Computed values

With PBEsol, we obtain for Ni₃Pt₃Ge₂Si in Pm a volume per atom of 13 Å³ per atom.
Calculations on Pb₃SeTe₂ in P3̄m1 with HSE06@PBE yield a calculated band gap of 1.0 eV.
With PBE, we obtain for MnZnTi2O6 in R3 (remark: doubtful) a m_e* of 2.16 m_0.
With PBE+D3(BJ), we obtain for VMo₂WS₈ in P3m1 (+2% uniaxial strain along [11-20]) a DOS within ~0.4 eV of E_F of 0.154 states/eV per atom, a spin polarization near the Fermi level of -24.13 %, a largest local magnetic moment (spin contribution) of 0.712 μ_B, a strain energy per atom of 4.084 meV atom⁻¹ and a uniaxial stress (+ tensile, − compressive) of 3.905 GPa.
Calculations on Sr3PbTi2O9 in P-3m1 with PBE yield a harmonic average of the effective mass of holes over crystal directions of 1.124 m_0.
With MACE-MPA-0 (machine-learned potential), we obtain for PdPtGe2 in Pmn21 a lowest optical phonon frequency at Γ (imaginary shown as negative) of 56.17 cm^-1.
With PBE, we obtain for Bi2RuFeO6 in R3 (-1.5% biaxial strain in the (0001) plane) an a-axis length of 5.580 angstrom, a c of 14.18 angstrom, a calculated density of 8.743 g/cm^3, a mean nearest-neighbour (NN) spacing of 2.078 angstrom, a shortest Fe–neighbor distance in the first coordination shell of 1.976 angstrom and a d_max from Fe to its first coordination shell of 2.174 angstrom.
Calculations on PdCoFe₂ in P2/m with r2SCAN yield a net magnetization of 2.0 μB per atom.
Calculations on SiO₂ (silicon dioxide) in I4₁/amd with BLYP+D3(BJ) yield a volume per atom of 9 Å³ per atom. When SiO2 (P3221) is measured, the volume is 12.56 Å³/atom (diffraction).
With vdW-DF-cx, we obtain for SnSi2O6 in C222 (remark: doubtful) a harmonic average of the effective mass of holes over crystal directions of 1.696 m_0.
Calculations on a sheet of HAlO2 (+1.2% uniaxial strain in its plane, at right angles to a shortest lattice vector) with revPBE yield a calculated band gap of 4.8 eV.
Calculations on AlScYN₃ in P3m1 with GW (G0W0@PBE) yield a calculated E_g^dir of 2.304 eV.